First-principles data

Nb3VO8 (space group Cm) / HSE06 / maximum atomic magnetic moment μ_max: 2.03 μB / magnetic polarization J: 0.00 T
LiNbO3-type FeInO₃ / r²SCAN+U / maximum atomic magnetic moment μ_max: 3.93 μB / magnetic polarization J: 0.00 T / energy change from FM to the most stable non-FM ordering: -162 meV per magnetic atom
Mn₆Co₅Ge (space group Pmmm, no. 47) / r²SCAN / maximum atomic magnetic moment μ_max: 3.32 μB / magnetic polarization J: 1.54 T / absolute DOS spin polarization at EF: 95 % / energy change from FM to the most stable non-FM ordering: -109 meV per magnetic atom
Zr₄MnCu (space group P4/mcc, no. 124) / r²SCAN / maximum atomic magnetic moment μ_max: 3.07 μB / magnetic polarization J: 0.00 T / absolute DOS spin polarization at EF: 0.00 % / energy change from FM to the most stable non-FM ordering: -116 meV per magnetic atom
FeNbO4 (space group I41md) / r²SCAN+U / maximum atomic magnetic moment μ_max: 4.00 μB / magnetic polarization J: 0.00 T / energy change from FM to the most stable non-FM ordering: -79 meV per magnetic atom
Mn₂Pt₅Ga (space group Pbam, no. 55) / r²SCAN / maximum atomic magnetic moment μ_max: 4.09 μB / magnetic polarization J: 0.00 T / absolute DOS spin polarization at EF: 0.00 % / energy change from FM to the most stable non-FM ordering: -4.8 meV per magnetic atom
Ba₂MnO₃ (space group C2/c, no. 15) / r²SCAN / maximum atomic magnetic moment μ_max: 3.60 μB / magnetic polarization J: 0.00 T / energy change from FM to the most stable non-FM ordering: -182 meV per magnetic atom
FeAl₂B₂ (space group P4/mbm, no. 127) / r²SCAN (remark: the magnetic order is undecided) / maximum atomic magnetic moment μ_max: 0.72 μB / magnetic polarization J: 0.00 T / absolute DOS spin polarization at EF: 0.00 % / energy change from FM to the most stable non-FM ordering: -3 meV per magnetic atom
K₂CoPt₂S₄ (space group C2/m, no. 12) / r²SCAN+U / maximum atomic magnetic moment μ_max: 1.16 μB / magnetic polarization J: 0.00 T / energy change from FM to the most stable non-FM ordering: -16 meV per magnetic atom
Mg2RuGa3 (space group P63/mmc) / r²SCAN / maximum atomic magnetic moment μ_max: 0.29 μB / magnetic polarization J: 0.05 T / absolute DOS spin polarization at EF: 0.00 % / energy change from FM to the most stable non-FM ordering: 4 meV per magnetic atom
FeO (space group C2/c, no. 15) / HSE06 / maximum atomic magnetic moment μ_max: 3.39 μB / magnetic polarization J: 0.00 T / energy change from FM to the most stable non-FM ordering: -47 meV per magnetic atom; vs expt.: FeO (Fm-3m): ordered moment = 4.03 μB (for Fe, for the composition Fe₀.₉₉O, at 8 K, by neutron diffraction, on a powder)
NbMn₂NiAs₂ (space group Pmc2₁, no. 26) / r²SCAN / maximum atomic magnetic moment μ_max: 3.81 μB / magnetic polarization J: 0.00 T / absolute DOS spin polarization at EF: 0.00 % / energy change from FM to the most stable non-FM ordering: -33 meV per magnetic atom
Fe₆Zn (space group R-3m, no. 166) / r²SCAN / maximum atomic magnetic moment μ_max: 2.82 μB / magnetic polarization J: 2.16 T / absolute DOS spin polarization at EF: 43 % / energy change from FM to the most stable non-FM ordering: 66 meV per magnetic atom
Sr₄Mo₄O₁₁ (space group P4/mmm, no. 123) / r²SCAN / maximum atomic magnetic moment μ_max: 0.95 μB / magnetic polarization J: 0.00 T / absolute DOS spin polarization at EF: 0.00 %
CdCr2SeS3 (space group Imm2) / HSE06 / maximum atomic magnetic moment μ_max: 2.90 μB / magnetic polarization J: 0.49 T
CsCl-type CoSi / r²SCAN / maximum atomic magnetic moment μ_max: 0.97 μB / magnetic polarization J: 0.51 T / absolute DOS spin polarization at EF: 41 % / energy change from FM to the most stable non-FM ordering: 61.2 meV per magnetic atom
CePd₂Ga₃ (space group P6/mmm, no. 191) / r²SCAN+rVV10 (remark: the magnetic order is undecided) / maximum atomic magnetic moment μ_max: 0.87 μB / magnetic polarization J: 0.00 T / absolute DOS spin polarization at EF: 0.00 % / energy change from FM to the most stable non-FM ordering: -2 meV per magnetic atom
Zr₂VMn₃ (space group P6₃/mmc, no. 194) / r²SCAN (remark: the magnetic order is undecided) / maximum atomic magnetic moment μ_max: 2.99 μB / magnetic polarization J: 0.47 T / absolute DOS spin polarization at EF: 22 %
Mn₃Si₂Se₆ (space group P-31c, no. 163) / r²SCAN+rVV10 / maximum atomic magnetic moment μ_max: 4.42 μB / magnetic polarization J: 0.24 T / energy change from FM to the most stable non-FM ordering: -59 meV per magnetic atom
Zr₃Ti₂Si₃ (space group P6₃/mcm, no. 193) / r²SCAN / maximum atomic magnetic moment μ_max: 0.27 μB / magnetic polarization J: 0.00 T / absolute DOS spin polarization at EF: 0.00 % / energy change from FM to the most stable non-FM ordering: -5 meV per magnetic atom
LaFe₂Al₂B (space group P4/mmm, no. 123) / r²SCAN / maximum atomic magnetic moment μ_max: 1.91 μB / magnetic polarization J: 0.00 T / absolute DOS spin polarization at EF: 0.00 % / energy change from FM to the most stable non-FM ordering: -41 meV per magnetic atom
Mn₃Pt₇ (space group Cmmm, no. 65) / r²SCAN / maximum atomic magnetic moment μ_max: 4.08 μB / magnetic polarization J: 0.00 T / absolute DOS spin polarization at EF: 0.00 % / energy change from FM to the most stable non-FM ordering: -60 meV per magnetic atom
face-centered cubic Ni / r²SCAN / maximum atomic magnetic moment μ_max: 0.81 μB / magnetic polarization J: 0.82 T / absolute DOS spin polarization at EF: 76 % / energy change from FM to the most stable non-FM ordering: 92 meV per magnetic atom; vs expt.: ordered moment = 0.62 μB (for Ni, neutron scattering), saturation magnetisation = 0.63 T (0 K)
KRuO₄ (space group I4₁/a, no. 88) / r²SCAN / maximum atomic magnetic moment μ_max: 0.37 μB / magnetic polarization J: 0.00 T; vs expt.: ordered moment = 0.57 μB (for Ru, 3.5 K, neutron powder diffraction)
Co₂Ge (space group P-3m1, no. 164) / r²SCAN / maximum atomic magnetic moment μ_max: 1.68 μB / magnetic polarization J: 0.80 T / absolute DOS spin polarization at EF: 37 % / energy change from FM to the most stable non-FM ordering: 51.4 meV per magnetic atom
Ti₄ZnBi₂ (space group I4/mcm, no. 140) / r²SCAN / maximum atomic magnetic moment μ_max: 0.93 μB / magnetic polarization J: 0.41 T / absolute DOS spin polarization at EF: 25 % / energy change from FM to the most stable non-FM ordering: 13 meV per magnetic atom
Fe3Cu (space group Pm-3m) / r²SCAN / maximum atomic magnetic moment μ_max: 2.89 μB / magnetic polarization J: 2.06 T / absolute DOS spin polarization at EF: 72 % / energy change from FM to the most stable non-FM ordering: 126 meV per magnetic atom
BaMnC (space group P4/nmm, no. 129) / r²SCAN+rVV10 / maximum atomic magnetic moment μ_max: 2.00 μB / magnetic polarization J: 0.00 T / absolute DOS spin polarization at EF: 0.00 % / energy change from FM to the most stable non-FM ordering: -22 meV per magnetic atom
Sr4NiRe2O12 (space group R-3m) / r²SCAN (remark: the magnetic order is undecided) / maximum atomic magnetic moment μ_max: 1.67 μB / magnetic polarization J: 0.00 T / energy change from FM to the most stable non-FM ordering: 0.0 meV per magnetic atom
Fe6Ga2B (space group P-3m1) / r²SCAN / maximum atomic magnetic moment μ_max: 2.42 μB / magnetic polarization J: 1.59 T / absolute DOS spin polarization at EF: 36 % / energy change from FM to the most stable non-FM ordering: 55 meV per magnetic atom
Cs2Pd2RhSe4 (space group Fmmm) / HSE06 (remark: the magnetic order is undecided) / maximum atomic magnetic moment μ_max: 0.74 μB / magnetic polarization J: 0.04 T / energy change from FM to the most stable non-FM ordering: 0.0 meV per magnetic atom
rhombohedral Fe-I boracite (Fe₃B₇O₁₃I) / r²SCAN+U / maximum atomic magnetic moment μ_max: 3.40 μB / magnetic polarization J: 0.00 T / energy change from FM to the most stable non-FM ordering: -13 meV per magnetic atom